Compound; Symmetry; Case; Method; Remark; Result; experiment
tetragonal V₂LaSr₂O₇; I4/mmm; -; r2SCAN; -; formation energy -3.15 eV per atom; -
Ba6ZrTi4TaN12; P21/m; -; r2SCAN; -; "density 6.11 g/cm³; energy above competing phases 26 meV/atom; cohesive energy 5.74 eV/atom; states at Fermi level 0.15 per eV per atom"; -
rhombohedral Sc₃N₂H₃; R-3m; -; r2SCAN; -; bulk modulus 174 GPa; -
cubic RhFe₆NiSr₈O₂₄; Pm-3m; -; r2SCAN; -; "density 5.82 g/cm³; cohesive energy 5.19 eV/atom; states at Fermi level 0.271 per eV per atom"; -
tetragonal Sn₂Co₅FeMn₂; I4/mmm; -; r2SCAN; -; "density 8.04 g/cm³; energy above competing phases 65 meV/atom; cohesive energy 4.21 eV/atom; states at Fermi level 0.33 per eV per atom"; -
monoclinic VNi₂₄Zn₅O₃₀; C2/m; -; r2SCAN+U; -; formation energy -1.32 eV per atom; -
orthorhombic Cu₃PSe₄; Pmn2₁; -; r2SCAN; -; magnetic moment 0.00 μB per atom; -
orthorhombic PdNa₂Se₂; Immm; -; a fit to the RPA's screening (on r2SCAN's bands); -; inverse range of the screening 1.16 Å⁻¹; -
hexagonal Mo₃Mg₂O₈; P6₃mc; ion: Cu, by: interstitial, directions: 1; HSE06 (on a learned potential's structures, which DFT didn't relax again where its forces were small, with any size correction from that potential's own relaxations, and in HSE06's lattice); here with no correction for the supercell's size; migration barrier for interstitial Cu along the easiest path, by HSE06 0.61 eV; -
In9RhTe8; R-3; -; r2SCAN+rVV10; -; volume 28.4 Å³ per atom; -
tetragonal PdRe₄V₂Ti₃; P4/mmm; -; r2SCAN; -; "density 12.51 g/cm³; energy above competing phases 44 meV/atom; cohesive energy 6.24 eV/atom; states at Fermi level 0.44 per eV per atom"; -
Co4IrPt4; Cmcm; -; r2SCAN; -; volume 13.5 Å³ per atom; -
rhombohedral Re₃TaZr₂ (02-21) surface; R-3m; -; r2SCAN; -; surface energy 3.01 J/m²; -
layered monoclinic GeSe₂; -; -; HSE06; -; "calculated least direct gap 2.44 eV; calculated band gap with spin-orbit coupling 2.38 eV"; band gap 2.5 eV (crystalline), band gap 2.74 eV (at an unstated temperature)
tetragonal Au₂TiHf; P4mm; -; r2SCAN; -; "density 14.23 g/cm³; energy above competing phases 14 meV/atom; cohesive energy 4.99 eV/atom; states at Fermi level 0.51 per eV per atom"; -
monoclinic Hf₃La₂O₉; C2/c; -; r2SCAN; -; magnetic moment 0.00 μB per atom; -
VRu6Ir2; Cmcm; (023) surface; r2SCAN; -; work function 4.94 eV; -
NiPdIn2; Fm-3m; -; r2SCAN; -; "density 10.01 g/cm³; energy above competing phases 93 meV/atom; cohesive energy 3.70 eV/atom; states at Fermi level 0.37 per eV per atom"; -
monoclinic Cs₁₂Br₁₃; C2/m; -; r2SCAN+rVV10; -; formation energy -1.96 eV per atom; -
tetragonal V₂O₅; P4₂/m; -; r2SCAN+U+rVV10; -; calculated band gap 1.69 eV; V2O5 (orthorhombic layered (Pmmn)): optical gap 2.3 eV (single crystal, 300 K, transmission EELS)
orthorhombic Cs₃AsS₄ (021) surface; Pnma; -; r2SCAN+rVV10; -; surface energy 0.32 J/m²; -
orthorhombic W₂B₃; Pnma; -; r2SCAN; -; magnetic moment 0.00 μB per atom; -
cubic BiK₃O₃; P2₁3; -; r2SCAN; -; "shear modulus 11 GPa; Young's modulus 28 GPa"; -
monoclinic Zr₆GeTa₂O₁₈; P2₁; -; r2SCAN; -; "elongation of the equilibrium shape 1.06; share of the equilibrium shape on its main form of face 96 %"; -